Calculations on Li4YSc3Te8 (space group C2/m) with HSE06 yield a volume of 26.2 Å^3/atom. Calculations on Fe3CoNi12 (space group P4/mmm) with r2SCAN yield a volume of 10.8 Å^3/atom. With LDA, we obtain for HfNiSi3 (space group Cmmm) a volume of 14.3 Å^3/atom. With PBEsol, we obtain for CaCuAsF (space group P4/nmm) (uniaxial [100] strain of +0.5%) a volume of 16.0 Å^3/atom. With SevenNet-0 (machine-learned potential), we obtain for Zr4AuIn3 (space group P4/mmm) a volume of 22.0 Å^3/atom. Calculations on SnGe5 (space group P21/m) with GFN1-xTB (tight binding) yield a volume of 25.5 Å^3/atom. Calculations on carbon dioxide-I (uniaxial [110] strain of -1.5%) with PET-OMat-S+D3(BJ) (machine-learned potential) yield a volume of 15.2 Å^3/atom. As measured, unstrained CO2 (Pa-3) has a volume of 14.82 Å³/atom (150 K, diffraction). Calculations on Ti2VMoSe8 (space group Pmm2) with rev-vdW-DF2 yield a volume of 21.0 Å^3/atom. Calculations on FeGaZn (space group Pmmm) with PBEsol yield a volume of 14.8 Å^3/atom. With PBEsol, we obtain for YWN3 (space group C2/c) a volume of 14.8 Å^3/atom. With rVV10, we obtain for ordered Ta0.5Nb0.5S2 (space group R3m) a volume of 19.8 Å^3/atom. With TM, we obtain for Pt2CuAl (space group Pmmm) a volume of 13.6 Å^3/atom.